Calculated properties

MgFeClBr3, sheet, +4% uniaxial strain in its plane, at right angles to a shortest lattice vector; PBEsol; total magnetic moment per atom 0.67 μB per atom
VSnS₄ (P3m1, No. 156); r2SCAN; largest on-site spin moment 1.288 Bohr magnetons
Nb₃WS₄Se₄, 2D sheet, +2% in-plane uniaxial strain perpendicular to the shortest lattice vector; WC; electronic DOS in a window of about ±0.2 eV centered on the Fermi energy 0.616 states/eV per atom
SnSi5C6 (P3m1), -2% uniaxial strain along [1-100]; PBEsol; length of lattice vector a 3.116 Å; length of lattice vector c 15.61 Å; volumetric mass density 4.138 g cm⁻³; ⟨dNN⟩ 1.894 Å; minimum first-shell coordination distance d_min of Sn 2.041 Å; distance from Sn to its farthest first-shell neighbor 2.188 Å
In₅Sb₄Bi (Cm, No. 8); PET-OMat-S (machine-learned potential); Hill shear modulus 13.95 GPa; VRH-averaged elastic modulus E 36.76 GPa; νH 0.317; polycrystalline P-wave velocity 3.033 km s⁻¹; S-wave velocity of the polycrystalline material 1.570 km s⁻¹; θD^el 156.7 K
rock-salt lead selenide; LDA; νH 0.264; polycrystalline P-wave velocity 3.497 km s⁻¹; S-wave velocity of the polycrystalline material 1.981 km s⁻¹; θD^el 215.4 K; vs experiment: Poisson's ratio 0.29 (rock salt, ultrasonic sound velocity), longitudinal speed of sound 3200 m/s (300 K, ultrasonic pulse-echo), transverse speed of sound 1750 m/s (300 K, ultrasonic pulse-echo), Debye temperature 138 K (cubic, single crystal)
zinc indium sulfide (Fd3̄m, No. 227), -0.8% axial strain in the [111] direction; LDA; length of lattice vector a 10.48 Å; volumetric mass density 4.882 g cm⁻³; ⟨dNN⟩ 2.404 Å; minimum first-shell coordination distance d_min of S 2.326 Å; distance from S to its farthest first-shell neighbor 2.585 Å; avg. transverse strain εT 0.222 %; vs experiment: ZnIn2S4 (spinel, Fd-3m): density 4.74 g/cm³ (prepared at 40 kbar and 670 K, quenched); unstrained ZnIn2S4 (Fd-3m): a = 10.622 Å
W2Si3C5 (R3m), -1% uniaxial strain along [0001]; PBE; electronic DOS in a window of about ±0.2 eV centered on the Fermi energy 0.282 states/eV per atom
Lu₂Fe₂CoSi₅ (Ibam, No. 72); PBE; theoretical band gap on the k-point mesh, which may exceed the true gap (0 if below 0.1 eV) 0.00 eV
cesium tetrabromomercurate (P2₁, No. 4); PBEsol; average first-shell bond length around the Br site 2.627 Å
HFeSe₂ (Pnnm, No. 58); PBE; largest on-site spin moment 0.821 Bohr magnetons
GeSi₅ (P3m1, No. 156), (0001) plane strained biaxially by +1.5%; optB88-vdW; lowest optical phonon frequency at Γ (imaginary shown as negative) 87.43 cm-1
BaAg2ZrTe4 (Cmm2), +1% uniaxial strain along [010]; PET-OMAD-S (machine-learned potential); volume 33.3 Å3/atom
W₂Ge (Ibam, No. 72); PBE; volume 15.6 Å3/atom
Sn₅Cd₃O₈ (Cm, No. 8), (001) plane strained biaxially by +2.4%; rVV10; volume 18.4 Å3/atom
ZrTaNb₂N₄ (Pmm2, No. 25), (001) plane strained biaxially by +2.4%; PBEsol; volume 11.1 Å3/atom
ordered Ge₀.₁₂₅Si₀.₈₇₅C (P3m1, No. 156), -0.75% axial strain in the [0001] direction; PET-OMAD-S (machine-learned potential); strain energy Es 0.931 meV/atom; applied uniaxial stress (σ > 0 for tension) -3.795 GPa
ZnCdGeSiO₆ (R3, No. 146), +3% [0001] uniaxial strain, lateral dimensions fixed; r2SCAN; ⟨dNN⟩ 1.865 Å; minimum first-shell coordination distance d_min of Ge 1.852 Å; distance from Ge to its farthest first-shell neighbor 1.967 Å
ordered Ga₁.₅Al₀.₅O₃ (Cm, No. 8), -1% axial strain in the [010] direction; GFN1-xTB (tight binding); volume 11.0 Å3/atom
Rb₃FeO₃ (C2/m, No. 12); PBE+U; volume 21.3 Å3/atom
CdZn₂Te₃ (C222₁, No. 20); r2SCAN; CBM effective mass 0.10 m_e
CaZnO₂ (P3m1, No. 156); LDA; B0 109 GPa
Sn2Pt2S7Se (Cm), -3% uniaxial strain along [100]; SevenNet-l3i5+D3(BJ) (machine-learned potential); strain energy Es 1.748 meV/atom; applied uniaxial stress (σ > 0 for tension) -0.929 GPa
Sr₂CrN₃ (P1̄, No. 2), under 12 GPa pressure; r2SCAN; volume 14.2 Å3/atom; vs experiment: Sr2CrN3 (P-1) at ambient pressure: volume 15.60 Å³/atom (173 K, diffraction)